We ran PBEsol on the (11-20) face of ZnCdMg2O4 [P3m1] (5.0 Å film) and found that its E_vac − E_CBM is 3.84 eV.
We ran SCAN on a neutral S vacancy (site 2 of 3) in Sn4S5Se3 [Cm] (24-atom cell, from the pure elements) (remark: doubtful: it includes the strain energy of another functional's geometry) and found that its formation energy E_f is 1.76 eV.
We ran r2SCAN on Mn substituting for Mg (next to 2 Se and 2 Te) in Mg3SeTe2 [I-4m2] (16.7% Mn) and found that its unit-cell parameter a is 4.446 Å, its c-axis length is 18.69 Å, its average bond length at the dopant site (4 nearest neighbors) is 2.661 Å and its atomic volume change ΔΩ/Ω0 is -0.752 %.
When the (10-10) face of Ag2F [P-3m1] (12.5 Å film) is calculated with LDA, the surface energy γ is 0.92 J/m².
We ran SevenNet-0+D3(BJ) (machine-learned potential) on substitutional chlorine on the oxygen site (Cl_O) (site 2 of 3) in MgSiO3 [C2/m] (1 in 18) and found that its ΔE_sub is 4.97 eV.
We ran MACE-MPA-0 (machine-learned potential) on a neutral interstitial oxygen atom (O_i) in SiGe [P1] (32-atom cell, Si-rich) and found that its formation energy E_f is -2.77 eV.
When the (11-20) face of SnGe4SeTe4 [R3m] (8.4 Å film) is calculated with HSE03, the theoretical smallest direct gap is 1.188 eV.
When the (11-20) surface of WC-type TaC [P-6m2] (9.2 Å film) is calculated with PBEsol (remark: doubtful: it includes the strain energy of another functional's geometry), the surface energy γ is 2.87 J/m². Experimentally, TaC (phase not stated) has a mean surface energy of 1.29 J/m² (1373 K).
We ran LDA on YI3 [R-3] and found that its volume is 38.6 A^3/atom. In the lab, it shows a volume of 42.23 Å³/atom (293 K, diffraction).
We ran PBE on the (0001) face of corundum-type Ga2O3 (9.0 Å film) and found that its VBM depth below vacuum is 7.05 eV.
We ran r2SCAN+rVV10 on a neutral Nb vacancy (site 2 of 2) in Nb2WMoS8 [Pmm2] (24-atom cell) and found that its D(E) averaged from about 0.4 eV below to about 0.4 eV above EF is 0.278 states/eV per atom.
When GaAlTeSe [P3m1] is calculated with PBE+D4, the ΔHf is -0.48 eV atom⁻¹.
When a sheet of CrOCl [Pmmn] (3 layers) is calculated with PBE, the E_vac − E_CBM is 4.83 eV.
When In2CoTi5N2 [I4/mmm] is calculated with SevenNet-l3i5 (machine-learned potential) (remark: not the ground state), the K0 is 140 GPa.
When the (10-11) face of heazlewoodite (Ni3S2) (12.0 Å film) is calculated with revPBE, the work function is 4.41 eV.
When substitutional indium on the germanium site (In_Ge) in Cd3GeS4 [R3m] (1 in 4) is calculated with PET-OMAD-S (machine-learned potential), the ΔE_sub is -0.48 eV.